Calculated properties

DFT (PBEsol) predicts that Mn4Al3GaGe4 (I4mm) has a compression modulus of 138 GPa.
DFT (PBEsol) predicts that the (11-20) facet of rhombohedral MnFe3Ni (R3m, #160) (7.3 Å thick film) (remark: doubtful) has an electron work function of 4.2 eV.
DFT (PBEsol) predicts that a neutral Fe-on-Co antisite (site 2 of 2) in Fe4Co3 (I4/mmm) (35-atom cell) has an average outward relaxation of the first-neighbor shell around the defect of 0.000 Å and a displacement d_max of the most displaced host atom of 0.004 Å.
DFT (PBEsol) predicts that tetragonal TaMoN (P4/nmm, #129) has a density of states within about 0.4 eV of the Fermi energy of 0.282 states/eV per atom.
SevenNet-l3i5 (machine-learned potential) gives the (100) facet of monoclinic Mn3Ga2Al2 (C2/m, #12) (12.1 Å thick film) a surface formation energy of 1.1 J/m².
r2SCAN+D3(BJ) predicts that Lu at the Hf position (Lu(Hf)) in monoclinic HfS3 (P2_1/m, #11) (1 of 8 replaced) (remark: doubtful: the moment doesn't fit the electron count, so bands are partly filled on this k-mesh) has a calculated max. energy gap near E_F of 1.315 eV and a calculated highest occupied to lowest unoccupied eigenvalue gap of 0.000 eV. In experiments on undoped HfS3 (ZrSe3 type, P21/m), the optical gap is 2.8 eV (optical absorption).
DFT-LDA gives orthorhombic SiAs2 (Pbam) a calculated band gap E_g of 1.0 eV.
TASK predicts that a nanosheet of rhombohedral ZrTiSnS6 (R3, #146) (2L) (remark: doubtful: the cells may differ in a second way, such as a distortion that only some of them made, so their differences needn't come from the stated change) has a calculated band gap E_g of 1.2 eV.
DFT (PBEsol) predicts that the (100) facet of tetragonal LaPtAuAl2 (P4/nmm, #129) (6.6 Å thick film) has a density of states within about 0.2 eV of the Fermi energy of 0.759 states/eV per atom.
r2SCAN meta-GGA predicts that tetragonal IrCu2Al9 (P4/mmm, #123) has a lattice parameter a of 3.872 Å and a cell parameter along the c axis of 11.64 Å.
PET-OMat-S (machine-learned potential) predicts that triclinic W2MoCrC3N (P1, #1) has a shear sound speed (polycrystalline) of 4.431 km/s and an elastic Debye temperature θ_D of 679.2 K.
HSE06 hybrid DFT predicts that a neutral Cr self-interstitial (Cr(i)) in rhombohedral TaCr3S8 (R-3m, #166) (supercell size: 24 atoms) has a total spin moment per cell of 20.07 μ_B and a highest spin moment of any atom of 2.925 μ_B.
MACE-MPA-0+D3(BJ) (machine-learned potential) gives tetragonal CsK2OCl (P4/mbm, #127) a G_VRH of 11.98 GPa, a Hill Young's modulus E_H of 30.89 GPa, a single-crystal elastic constant C11 of 44.50 GPa, a single-crystal elastic constant C12 of 16.08 GPa, a single-crystal elastic constant C13 of 12.13 GPa and a single-crystal elastic constant C33 of 50.27 GPa.
PBEsol+DMFT gives the (110) surface of Sc2CrF8 (C2/m) (5.1 Å film) a maximum PM-phase persistent d-shell moment of 3.919 μ_B and a maximum equal-time d-shell moment of 3.948 μ_B.
PET-MAD-S 1.6 (machine-learned potential) gives trigonal TiTa2Mo6 (P-31m, #162) a compression modulus of 183 GPa.
BEEF-vdW predicts that a neutral In-on-Ga antisite (In(Ga)) (8-fold site) in tetragonal SrIn4Ga3 (P4/mmm, #123) (pure-element reservoirs, 32-atom supercell) (remark: doubtful: it includes the strain energy of another functional's geometry) has a formation energy of 0.5 eV.
PET-OMat-S (machine-learned potential) gives orthorhombic Ca2MgAsSb (Cmc2_1, #36) a compression modulus of 40 GPa.
r2SCAN+rVV10 gives TaNbW2Co6Ni6 (Imm2) a calculated band gap E_g of 0.0 eV.
r2SCAN meta-GGA gives a neutral vacant Ba site (Va(Ba)) in monoclinic Ba2Zn3In2 (C2/m, #12) (supercell size: 28 atoms) a density of states within about 0.4 eV of the Fermi energy of 0.640 states/eV per atom.
TM predicts that a neutral Mn self-interstitial (Mn(i)) in hexagonal FrMnBr3 (P6_3/mmc, #194) (pure-element reservoirs, 30-atom supercell) (remark: not the ground state; doubtful: it includes the strain energy of another functional's geometry) has a formation energy of 3.6 eV.
PET-OMAD-S (machine-learned potential) gives monoclinic Nb3Al8 (C2/m, #12) a G_VRH of 83.63 GPa, a Hill Young's modulus E_H of 203.8 GPa, a Voigt-Reuss-Hill Poisson ratio ν_VRH of 0.218, a polycrystalline longitudinal elastic wave velocity v_l of 7.031 km/s, a shear sound speed (polycrystalline) of 4.220 km/s and an elastic Debye temperature θ_D of 552.7 K.
HSE06+D3(BJ) gives Bi at the Se position (Bi(Se)) in monoclinic Ta2CrS5Se (Cm, #8) (1 of 4 replaced) a ΔE_sub of 1.7 eV.
DFT (PBEsol) gives the (11-20) surface of GdCuO2 (R-3m) (7.2 Å film) an ionization potential of 3.8 eV.
HSE06 hybrid DFT predicts that triclinic ordered Cd0.125Hg0.875S0.375Te0.625 (P1, #1) has a calculated highest occupied to lowest unoccupied eigenvalue gap of 0.104 eV.
DFT (PBEsol) predicts that monoclinic Ag2In2GeO6 (C2/m, #12) has an elastic Debye temperature θ_D of 298.2 K.
r2SCAN meta-GGA gives a neutral Hf vacancy (next to 4 Hf and 12 Mn) in Hf3Mn8Al (P3m1) (36-atom cell) (remark: doubtful: the cells may be in different spin or electronic states, so their differences needn't come from the stated change) a density of states within about 0.4 eV of the Fermi energy of 0.868 states/eV per atom, a spin polarization near the Fermi level of 8.98 %, a total spin moment per cell of 4.746 μ_B and a highest spin moment of any atom of 2.688 μ_B.
BLYP gives cubic Cs2RbGaF6 (Fm-3m, #225) a calculated max. energy gap near E_F of 6.300 eV and a calculated highest occupied to lowest unoccupied eigenvalue gap of 6.300 eV.
HSE06 hybrid DFT predicts that monoclinic In4Al2P2SbAs3 (Pm, #6) has a median optical excitation energy of 4.374 eV.
MS-B86bl predicts that Nb at the Zr position (Nb(Zr)) in hexagonal Hf2Zr2Al3 (P6/mmm, #191) (1 of 12 replaced) has a density of states within about 0.4 eV of the Fermi energy of 0.569 states/eV per atom.
r2SCAN meta-GGA gives Ta3Ru4Al (P4/mmm) a lattice parameter a of 3.076 Å, a cell parameter along the c axis of 12.87 Å, a theoretical density of 13.29 g/cm^3, an average nearest-neighbor distance of 2.682 Å and a mean bond length at the Ru site for 13-fold coordination of 2.848 Å.
OFR2 predicts that a neutral C self-interstitial (C(i)) in trigonal CsRbPtC2 (P3m1, #156) (supercell size: 30 atoms) (remark: doubtful) has a calculated max. energy gap near E_F of 0.613 eV and a calculated highest occupied to lowest unoccupied eigenvalue gap of 0.613 eV.
r2SCAN meta-GGA gives trigonal AgAlSe2 (P3m1, #156) a V/N of 21 Å³/atom. In the lab, AgAlSe2 (I-42d) shows a volume of 23.83 Å³/atom (diffraction).